First-principles data

Compound, Symmetry, Case, Theory, Remark, Result, measured
L10 PtFe, -, -0.8% biaxial strain in the (001) plane, DFT-PBEsol, not the ground state, magnetization M 0.00 μB per atom, unstrained PtFe (P4/mmm): net moment 1.7 μB/atom
tetragonal Zn2STe, "I-42d, No. 122", -, CHGNet 0.3.0 (machine-learned potential), -, V/N 25.1 A^3/atom, -
monoclinic C8H4N2O2, "P21/c, No. 14", -, DD-r2SCANH, -, calculated band gap E_g 5.75 eV, -
rhombohedral iridium fluoride (IrF3), "R-3c, No. 167", -, mBJ, -, calculated band gap E_g 2.54 eV, -
RuCo5, P-62m, -, DFT-PBEsol, -, C13 123.6 GPa; C33 441.4 GPa; C44 114.0 GPa; largest local magnetic moment (spin contribution) 1.342 μ_B; polycrystalline Poisson's ratio ν (Hill average) 0.269; polycrystalline longitudinal sound velocity 6.340 km s⁻¹, -
tetragonal Ti-Ru-Zn compound Ti3RuZn2, "I4/mmm, No. 139", I4/mmm order with 56% unlike pairs, r2SCAN-L, doubtful: it includes the strain energy of another functional's geometry, enthalpy of formation -0.36 eV/atom, -
tetragonal indium gallium selenide (InGaSe2), "P4/mmm, No. 123", -, DFT-r2SCAN, -, lattice parameter a 4.028 Å; c 5.670 Å; mass density 6.183 g cm⁻³; average nearest-neighbor distance 2.835 Å, -
V2Se5, Pmmn, -, DFT-r2SCAN, -, electron effective mass 0.95 m0, -
cubic Hf-Ta compound HfTa, "Pm-3m, No. 221", -1.5% biaxial strain in the (001) plane, LDA (VWN), -, electronic DOS in a window of about ±0.2 eV centered on the Fermi energy 1.807 states/eV per atom; ⟨v_F⟩ 4.385 10⁵ m/s, -
cubic Ta-Sn compound Ta3Sn, "Pm-3n, No. 223", -, r2SCAN-L, -, enthalpy of formation -0.02 eV/atom, -
Nb2MnFeIr2Al2, P-4m2, -, DFT (LDA), -, V/N 13.6 A^3/atom, -
monoclinic indium gallium aluminum antimonide (InGaAl3Sb5), "Cm, No. 8", -0.8% biaxial strain in the (001) plane, GAM, doubtful: the gap is so narrow that the bands may be inverted, electron effective mass 0.03 m0, -
orthorhombic yttrium manganese sulfide (Y2MnS4), "Cmc21, No. 36", no spin, DFT-r2SCAN, -, electronic DOS in a window of about ±0.4 eV centered on the Fermi energy 0.611 states/eV per atom, -
tetragonal Al-Mo-Rh compound Al5MoRh4, "P4/mmm, No. 123", -, PET-OMat-S (machine-learned potential), -, Voigt–Reuss–Hill shear modulus 83.41 GPa; polycrystalline Young's modulus (Hill) 217.2 GPa; C11 267.8 GPa; C12 152.1 GPa; C13 136.8 GPa; C33 262.1 GPa, -
monoclinic SiSbTe3, "Cm, No. 8", -, vdW-DF-cx, -, calculated band gap E_g 0.00 eV, "SiSbTe3 (R-3): band gap 0.6 eV (powder, optical absorption edge)"
LaOs2Ge2, I4/mmm, -, DFT (LDA), -, enthalpy of formation -0.42 eV/atom, -
orthorhombic O, "Cmcm, No. 63", started as P-1, HSE06+D3(BJ), -, ΔE relative to Cmcm 0.00 meV per atom, -
orthorhombic Ti5C4N, "Immm, No. 71", +2.25% biaxial strain in the (010) plane, DFT-PBEsol, -, V/N 10.1 A^3/atom, -
LaZn4Ga2, Cmmm, at 5 GPa, r2SCAN+SOC, -, V/N 17.0 A^3/atom, -
orthorhombic NbGeO4, "Cmmm, No. 65", +1% biaxial strain in the (001) plane, DFT-PBEsol, -, V/N 10.7 A^3/atom, -
tetragonal CuAlOSe, "P4/nmm, No. 129", -, rev-vdW-DF2, -, V/N 13.8 A^3/atom, -
GdNdO2, R-3m, -, DFT-PBEsol, -, enthalpy of formation -3.03 eV/atom, -
trigonal titanium copper silver fluoride (TiCuAgF8), "P3m1, No. 156", at 12 GPa, DFT-PBEsol, doubtful, electronic DOS in a window of about ±0.4 eV centered on the Fermi energy 0.557 states/eV per atom; largest local magnetic moment (spin contribution) 0.160 μ_B, -
orthorhombic Sc-W-Ni compound ScWNi, "Imma, No. 74", -, DFT-r2SCAN, -, magnetization M 0.23 μB per atom, -